HSE06@PBE gives the (10-10) surface of Li3N (P6/mmm) (15.6 Å film) a calculated minimum vertical band gap of 2.100 eV.
HSE06 gives a (0 0 1)-oriented LiGaO2 surface (No. 141) (film thickness 6.4 Å) a calculated minimum vertical band gap of 3.553 eV. Measurements on bulk LiGaO2 (Pna21) find a band gap of 5.2 eV.
LDA (VWN) predicts that PbSe (No. 63) has a calculated minimum vertical band gap of 0.646 eV. As measured, PbSe (rocksalt, Fm-3m) has a smallest direct gap of 0.29 eV (300 K).
LDA predicts that a (11-20)-oriented YSc2AlN4 surface (No. 160) (film thickness 7.9 Å) has a calculated minimum vertical band gap of 0.651 eV.
r2SCAN gives a (10-10)-oriented 4H-SiC surface (H-capped slab of thickness 10.7 Å) a calculated minimum vertical band gap of 2.965 eV. In the lab, bulk SiC (3C, F-43m) shows a smallest direct gap of 6.0 eV (298 K).
HSE06 gives a (1 0 0)-oriented Mg2SnO4 surface (No. 55) (film thickness 7.8 Å) a calculated minimum vertical band gap of 3.351 eV.
PBEsol0 predicts that GaAl4PAs4 (No. 160) has a calculated minimum vertical band gap of 2.668 eV.
PBEsol predicts that a (11-20)-oriented Al2O3 surface (No. 148) (film thickness 9.6 Å) has a calculated minimum vertical band gap of 3.714 eV. Measurements on bulk Al2O3 (alpha (corundum), R-3c) find an optical gap of 8.7 eV (optical absorption).
GLLB-SC predicts that a (1 1 0)-oriented Ca4ZnO5 surface (No. 87) (film thickness 5.3 Å) has a calculated minimum vertical band gap of 5.734 eV.
HSE06 gives beta-NaBH4 (No. 137) a calculated minimum vertical band gap of 7.584 eV.
PBE0@PBE gives a (1 0 0)-oriented HgZnF4 surface (No. 65) (film thickness 14.0 Å) a calculated minimum vertical band gap of 4.332 eV.
HSE06@PBE predicts that the (100) surface of Li3PS4 (I-42m) (11.2 Å film) has a calculated minimum vertical band gap of 3.314 eV.
LDA gives Al3BAs4 (No. 160) a calculated minimum vertical band gap of 0.431 eV.
RPBE predicts that the (001) surface of LiAlO2 (P41212) (14.1 Å film) has a calculated minimum vertical band gap of 4.056 eV.
HSE06 gives a (1 1 0)-oriented B2 CsI surface (film thickness 9.6 Å) a calculated minimum vertical band gap of 4.310 eV. Experimentally, bulk CsI (Pm-3m) has a band gap of 6.4 eV (host lattice of activated phosphor).
HSE06 gives a 2D sheet of 2H-MoTe2 (4-layer-thick film) a calculated minimum vertical band gap of 1.519 eV. Experiment gives bulk MoTe2 (P63/mmc) a smallest direct gap of 1.03 eV (room-temperature photoluminescence).